{"compound": "alpha-GeTe", "method": "r2SCANh", "bulk modulus B_0 [GPa]": 32, "experiment": "bulk modulus = 38.7 GPa (rhombohedral, ceramic, 300 K, derived from ultrasonic sound velocities)"}